Simulation summary

Crystal	Symmetry	Case	measured	Method	Remark	Atomic volume [A^3/atom]
TiRuAl6	No. 123	-	-	rMS-RPBEl	-	15.2
CaSb2S4	No. 166	-	-	HSE06+D3(BJ)	-	22.9
Lu6AlGaN2	No. 225	-	-	rMS-RPBEl	doubtful: the cell isn't fully relaxed	19.8
Ca3Sc2O7	No. 139	-	-	DFT-HSE06	-	13.6
VNi6In	No. 123	-	-	DFT-r2SCAN	-	11.7
Ca3SnSe4	No. 123	pressure: 2 GPa	-	DFT-HSE06	-	25.7
tin dioxide	No. 4	-	SnO2 (P42/mnm): volume 11.92 Å³/atom (diffraction)	DFT-r2SCAN	-	22.2
MgCdTe2	No. 115	-	-	DFT-PBEsol	-	33.7